First-principles data

According to hybrid DFT (HSE06), Hg2W9O27 (Cmc21) has a net magnetization of 0.0 μB/atom.
According to hybrid DFT (HSE06), Bi₄OTe₃IF₃ (R3̄m) has a calculated smallest direct gap of 2.22 eV and a calculated band gap with SOC of 1.23 eV.
At the r2SCAN+rVV10 level, Mg₂BiI (I4̄2d) shows a net magnetization of 0.0 μB/atom.
According to DFT (r2SCAN), tetragonal Mo₂NiB₂(310) surface (no spin) has a work function of 4.5 eV.
According to DFT (r2SCAN), LaMnFeCrN₄ (P3₁) (no spin) has a calculated band-gap energy of 0.0 eV.
According to DFT (r2SCAN), Ba2Ru2ZnSb4 (P-1) has a ρ of 6.73 g/cm^3, a ΔE vs. competing phases of 90 meV atom⁻¹, a cohesive energy per atom of 3.75 eV/atom and a Fermi-level density of states of 0.28 per eV per atom.
At the DFT (PBEsol) level, ordered NiSb₀.₂₅As₀.₇₅ (Pmmn) shows a bulk modulus B_0 of 147 GPa.
According to r2SCAN+rVV10, hexagonal HgO (P3121) has a calculated band-gap energy of 1.6 eV. Measurements on HgO (Pnma) find a band gap of 2.19 eV (powder, photoconductivity).
According to G₀W₀@r2SCAN (with r2SCAN's spin-orbit coupling added), AgAuIn₃AsTe₄ (C2) has a calculated minimum direct band gap (G0W0+SOC) of 0.92 eV and a calculated energy difference between the lowest direct and fundamental quasiparticle gaps (G₀W₀ including spin–orbit coupling) of 0.00 eV.
At the r2SCAN+rVV10 level, CsBi₅Fe₆O₁₇ (C2) shows a site magnetic moment (max.) of 3.67 Bohr magnetons, a magnetisation μ_0M of 0.00 T and an energy of the lowest non-ferromagnetic order relative to the ferromagnetic state of -260 meV per magnetic atom.
According to r2SCAN+rVV10, Sc₃Zr₃Si₂P₄S₂₄Cl (P1) has a net magnetization of 0.0 μB/atom.
At the DFT (r2SCAN) level, V₂Pd₂Pt (Immm) shows a net magnetization of 0.0 μB/atom.
At the DFT (r2SCAN) level, ScAsO₄(112) surface (I4₁/a) shows a surface energy per unit area of 1.1 J/m2.
According to DFT (r2SCAN), Sc₃Fe₂ (P4₁32) has an elastic shear modulus of 19 GPa and a modulus of elasticity in tension of 53 GPa.
At the DFT (r2SCAN) level, HfNb2O5 (P-1) shows a ρ of 6.71 g/cm^3, a ΔE vs. competing phases of 90 meV atom⁻¹ and a cohesive energy per atom of 7.13 eV/atom.
According to r2SCAN+rVV10, CoGeMoSe₆ (P2₁/c) has a net magnetization of 0.0 μB/atom.